Calculated properties

[PBEsol] InAl2GaPAs3 [Pm], +0.5% biaxial strain in the (001) plane: atomic volume = 23 Å³/atom
[PBE+U] Li3Ni2VO6 [C2/m]: atomic volume = 9 Å³/atom
[PET-OMAD-S (machine-learned potential)] Al8P7As [Cm]: atomic volume = 21 Å³/atom
[SevenNet-l3i5 (machine-learned potential)] MgZnTe2 [R3m]: atomic volume = 32 Å³/atom
[GFN1-xTB (tight binding)] WMo3S3Se5 [P3m1], +1.5% biaxial strain in the (0001) plane: atomic volume = 19 Å³/atom
[PBE+D3(BJ)] Al4TeSe2S [P3m1]: atomic volume = 25 Å³/atom
[PET-OMAD-S (machine-learned potential)] Zn4S3Se [P3m1]: atomic volume = 20 Å³/atom
[SevenNet-l3i5 (machine-learned potential)] Ti2VPtAl4 [Pmmm], at 4 GPa: atomic volume = 15 Å³/atom
[r2SCAN] InAl3AsSb3 [Cm]: atomic volume = 29 Å³/atom
[PBEsol] ScN (scandium nitride) [P-6m2]: atomic volume = 11 Å³/atom [measured: ScN (Fm-3m): volume 10.94 Å³/atom (diffraction)]
[PET-MAD-S 1.6 (machine-learned potential)] Ag2Li3F5 [I4/mmm], at 6 GPa (remark: doubtful: it relaxed to a cell whose proportions differ from the given one's by over 8%): atomic volume = 10 Å³/atom
[PBEsol] ScHfMo2Ga2 [Amm2], -3% uniaxial strain along [010]: atomic volume = 17 Å³/atom
[PBE] Pt2NiGe2 [Amm2], at 7.5 GPa: atomic volume = 15 Å³/atom
[AM05] Li7Ge2 [Cmmm]: atomic volume = 15 Å³/atom
[PET-OMat-S (machine-learned potential)] LiIn [Pm-3m]: atomic volume = 20 Å³/atom [measured: LiIn (Fd-3m): volume 19.53 Å³/atom (diffraction)]
[EAM (force field)] NiWMo2 [Cmm2], +1.6% uniaxial strain along [100] (remark: doubtful: it relaxed to a cell whose proportions differ from the given one's by over 8%): atomic volume = 15 Å³/atom